Simulation summary

| Formula | Space group | System | Functional | Remark | Result | observed |
|---|---|---|---|---|---|---|
| HfSeTe | P3m1 | - | LDA | - | atomic volume 25.7 Å³ per atom | - |
| SrB₆ | Pm3̄m | - | PBEsol | doubtful: differences from other cells or methods may come from unequal k-meshes, smearings or other settings; without LO-TO splitting | highest phonon wavenumber at q = 0 (without LO–TO splitting) 1224 1/cm | - |
| ordered Ga₀.₅Al₀.₅N | P4/mmm | +0.8% equibiaxial strain in (001) | PBEsol | - | static dielectric constant κ 33.0 | - |
| WZ InAs | - | +2% strain applied along the [11̄00] axis | GFN1-xTB (tight binding) | without LO-TO splitting | highest phonon wavenumber at q = 0 (without LO–TO splitting) 230 1/cm | InAs (P63mc): highest zone-centre phonon = 217.2 cm⁻¹ (nanostructure, 78 K, Raman scattering) |
| ordered W₀.₇₅Mo₀.₂₅S₁.₂₅Se₀.₇₅ | Pm | - | LAK | - | calculated bandgap energy 1.01 eV | - |
| 6H-SiC | - | under biaxial strain of +1.6% in the (0001) plane, other dimensions fixed | GFN1-xTB (tight binding) | doubtful: the result may have an error that comes from the set-up or the analysis | hole conductivity effective mass (directional harmonic mean) 0.880 m_e | unstrained SiC (6H, P63mc): hole mass = 1 m_e (single overall value) |
| PbSi | F4̄3m | - | PET-OMat-S (machine-learned potential) | - | bulk modulus 40 GPa | - |
| MnVNP | Cc | +1.6% equibiaxial strain in (001) | MACE-MPA-0 (machine-learned potential) | - | total energy per atom referenced to zero strain 3.063 meV/atom; average in-plane normal stress (+ tensile, − compressive) 2.772 GPa | - |
| RbMgLaMoO₆ | F4̄3m | - | LDA | doubtful: it includes the strain energy of another functional's geometry | formation enthalpy -2.80 eV per atom | - |
| KLaZr₂O₆ | Pmm2 | - | LDA | doubtful | hole conductivity effective mass (directional harmonic mean) 2.101 m_e | - |
| ZnAl₆SiN₈ | Pm | +1.5% equibiaxial strain in (010) | PBE+D3 | - | calculated bandgap energy 3.41 eV | - |
| sinoite (Si₂N₂O) | - | under biaxial strain of -3% in the (001) plane, other dimensions fixed | LDA | - | total energy per atom referenced to zero strain 19.67 meV/atom; average in-plane normal stress (+ tensile, − compressive) -8.511 GPa | - |